Computed values

formula & space group & system & functional & remark & result & lab value \\
\hline
Cs3PO4 & Pnma & - & r²SCAN & - & electronic dielectric permittivity ε$_{el}$ (r2SCAN meta-GGA) 2.74 & - \\
Pb5Cu2Se6 & Cm & - & HSE06 & - & calculated minimum direct energy gap 1.01 eV; density ρ 7.61 g/cm3; E$_{compound}$ − E$_{competing}$ phases 19 meV per atom & - \\
HgAlAsTe & Pmm2, #25 & - & r2SCANh & - & calculated minimum direct energy gap 1.10 eV; density ρ 6.27 g/cm3; E$_{compound}$ − E$_{competing}$ phases 93 meV per atom & - \\
ScMg7N2 & P-3m1 & - & PBEsol & - & incompressibility 58 GPa & - \\
Ca3YO4 & I4/mmm & (001) surface & r²SCAN & - & specific surface energy 0.7 J m-2 & - \\
Ni$_{5}$PdS$_{4}$ & C2, #5 & - & r²SCAN & - & volume per atom 14 Å3/atom & - \\
WMoO4 & Cmmm & - & r2SCAN+U with independent particles and r2SCAN+U's gap & - & polarization anisotropy of the absorption onset 0.57 eV; high-frequency dielectric constant ε$_{∞}$ in the independent-particle approximation 6.95; optical absorption coefficient α at 589 nm 13.09 per μm; maximum theoretical power conversion efficiency (PCE) of a solar absorber layer 30 nm thick 2.1 % & - \\
ZrSnSi$_{2}$Se$_{6}$ & P$\bar{3}$1c, #163 & start: r²SCAN, carriers: holes & G₀W₀@r2SCAN, with spin-orbit coupling where it matters, averaged at 300 K, over all directions & - & average hole effective mass (G0W0) 0.98 m0 & - \\
Y3Se4 & Cmmm & - & r2SCAN+rVV10 & - & volume per atom 27 Å3/atom & - \\
La$_{3}$Au$_{3}$Sb$_{4}$ & I$\bar{4}$3d, #220 & - & r2SCAN+rVV10 & - & incompressibility 82 GPa & - \\
Li$_{5}$NbO$_{5}$ & C2/m, #12 & - & r²SCAN & - & heat of formation -2.5 eV/atom & - \\
Sc$_{3}$SiSe$_{2}$ & C2/c, #15 & - & phonons alone in r2SCAN, at 300 K & - & r2SCAN electron mean free path at 300 K, including any spin-orbit correction 10.5 nm; intrinsic (phonon-limited) resistivity ρ at 300 K 20.18 μΩ·cm & - \\
titanium dioxide & Pmmn, #59 & - & B3LYP & - & volume per atom 13 Å3/atom & TiO2 (P42/mnm): volume = 10.38 Å³/atom (diffraction) \\
MgPtSn & F-43m & - & PBEsol & - & magnetic moment 0.0 μB/atom & - \\
PtZn4 & Cmcm & (110) surface & r²SCAN & - & WF 4.1 eV & - \\
Sc4MgP4S & I4/mmm & - & r²SCAN & - & heat of formation -1.7 eV/atom & - \\
Ti$_{3}$ZnN & Pm$\bar{3}$m, #221 & - & r²SCAN & - & magnetic moment 0.0 μB/atom & - \\
chromium dioxide & Pbcn, #60 & - & r2SCAN+rVV10 & only rough, in a semimetal & E$_{p}$,mid/E$_{p}$,max of the three principal plasma energies 0.91 & - \\
TlAs$_{2}$O$_{6}$ & P$\bar{3}$1m, #162 & - & r2SCAN+rVV10 & - & ω$_{p}$ (E ∥ a) 2.42 eV; ħω_p,b 2.42 eV; plasma frequency for light polarized along c 3.55 eV; intraband plasma frequency maximised over crystal directions 3.55 eV & - \\
sulfur dioxide & Aea2, #41 & - & BSE on r2SCAN & - & S K-edge linear dichroism 0.88 Mb; E$_{CBM}$ − E$_{peak}$ for the first S K-edge XANES peak (BSE) 5.9 eV & - \\
TiMo2C2 & Cmcm & (011) surface & r²SCAN & - & specific surface energy 2.6 J m-2 & - \\
CoTiN$_{2}$ & C2/m, #12 & - & r²SCAN & - & incompressibility 243 GPa & - \\
TaVRe & Imma, #74 & - & r²SCAN & - & volume per atom 16 Å3/atom & - \\
AgAu4I5 & C2 & - & r²SCAN & - & heat of formation -0.1 eV/atom & - \\
KBaSr$_{3}$MgAsTe$_{4}$ & P4/nmm, #129 & temperature: 300 & Boltzmann equation in PET-MAD, on a structure that the potential relaxed and DFT didn't & - & κ$_{C}$/(κ$_{P}$ + κ$_{C}$) at 300 K (phonon BTE, ML potential) 7.10 %; four-phonon scattering fraction for heat-carrying phonons at 300 K (BTE, MLIP) 14.4 %; mean free path above which phonons carry half of the heat at 300 K (Boltzmann transport, machine-learned potential) 14.6 nm; a-axis lattice thermal conductivity at 300 K (BTE, machine-learned potential) 3.78 W/mK; lattice thermal conductivity along the b axis at 300 K from the Boltzmann transport equation with a machine-learning potential 3.78 W/mK; lattice thermal conductivity along the c axis at 300 K (BTE, MLIP) 1.06 W/mK & - \\
ZnPt4S5 & I-4m2 & - & r²SCAN & - & modulus of rigidity (G) 33 GPa; elastic modulus 90 GPa & - \\
vanadium monosulfide & P6$_{3}$/mmc, #194 & - & r2SCAN+rVV10 & - & calculated electronic band gap 1.2 eV & - \\
MgGaAlO$_{4}$ & P4$_{1}$22, #91 & (110) surface plane & r²SCAN & may be polar & specific surface energy 2.3 J m-2 & - \\
ordered Mg$_{3}$As$_{1.5}$P$_{0.5}$ & P$\bar{3}$m1, #164 & temperature: 300, mass of: P, mass: 75.0 & Boltzmann equation in r2SCAN+rVV10, with P's mass set to 75 & - & relative coherence contribution to the lattice thermal conductivity at 300 K (BTE, r2SCAN, one element's mass changed) 29.09 %; four-phonon contribution to the total scattering rate of heat-carrying phonons at 300 K with one element's mass modified (BTE, r2SCAN) 16.7 %; mean free path Λ$_{50}$ at which the normalized cumulative κ$_{lat}$ reaches 0.5 (r²SCAN BTE, one element's mass modified, T = 300 K) 10.0 nm; BTE-calculated LTC along the a axis at 300 K using r2SCAN with one element assigned a different mass 1.19 W/mK; κ$_{L}$ along b at 300 K (r2SCAN, phonon BTE, modified mass for one element) 1.19 W/mK; c-axis lattice thermal conductivity at 300 K from the Boltzmann transport equation in r2SCAN with the atomic mass of one element altered 1.39 W/mK & - \\
LiTaI$_{6}$ & R$\bar{3}$, #148 & temperature: 900, bands: hse06, carriers: holes, doping: 19 & perturbation theory (r2SCAN) & - & optical dielectric constant (AMSET input) 7.5 & - \\
MgP2 & Pna21 & - & r²SCAN & - & volume per atom 23 Å3/atom & - \\
TiW & Cmmm, #65 & - & r²SCAN & - & largest atomic magnetic moment 0.40 Bohr magnetons; magnetic polarization J 0.00 T; absolute DOS spin polarization at E$_{F}$ 0.00 %; energy by which FM order is favored over the best competing order -12 meV per magnetic atom & - \\